First-principles data

Within r2SCAN meta-GGA, U3Co2Si7 in Cmmm is found to have a net moment of 0.00 μB/atom.
Hf5ZnTe2 in I4/mcm, No. 140 was studied in r2SCAN+rVV10, where its net moment equals 0.00 μB/atom.
Within r2SCAN meta-GGA, KAu3Cd2 in P6/mmm is found to have a density of 10.29 g/cm³, a cohesive energy of 2.47 eV/atom and a states at Fermi level of 0.39 per eV per atom.
Cs2KSrF6 in Fm-3m, No. 225 was studied in r2SCAN meta-GGA, where its bulk modulus equals 27 GPa.
Within r2SCAN meta-GGA, rubidium ferrite in I-42d, No. 122 is found to have a net moment of 0.00 μB/atom.
Within DFT (PBE), Tm2YScO6 in P-1, No. 2 (remark: 4f levels left out) is found to have a computed least direct gap of 4.48 eV.
TaSe2Cl2 in C2/m, No. 12 was studied in r2SCAN+rVV10, where its volume equals 23.2 Å³/atom.
Within r2SCAN+D4, PI3Cl2 in Pmmn is found to have an energy of formation of -0.40 eV/atom.
Within HSE06 hybrid DFT, Ag2PdF6 in P-3m1 is found to have a computed band gap of 2.73 eV.
Within r2SCANh, MgZn2N2 in P-3m1, No. 164 is found to have a volume of 10.8 Å³/atom.
Within r2SCAN meta-GGA, Th2Te5Se in Pmmn is found to have a computed least direct gap of 1.01 eV.
Within r2SCAN meta-GGA, BaSrTa2O6 in P4/mmm, No. 123 is found to have a net moment of 0.00 μB/atom.
Within a study of an altermagnet's splitting in HSE06 (with r2SCAN's k-mesh correction), Na3CuMn2Te4 in Cm, No. 8 (remark: from a coarse k-mesh) is found to have a mean altermagnetic splitting in HSE06 of 0.057 eV.
indium arsenide was studied in DFT (PBE), where its volume equals 29.6 Å³/atom. In experiments on it, the volume is 27.79 Å³/atom (diffraction).
LaBiTe3 in C2/m, No. 12 was studied in HSE06 hybrid DFT, where its computed least direct gap equals 1.16 eV.
Rb2NaOsO6 in Cc, No. 9 was studied in r2SCAN meta-GGA (remark: the magnetic order is undecided), where its largest atomic moment equals 0.80 μB, its magnetisation equals 0.08 T and its lead of parallel spins over the best other order equals 0.0 meV per magnetic atom.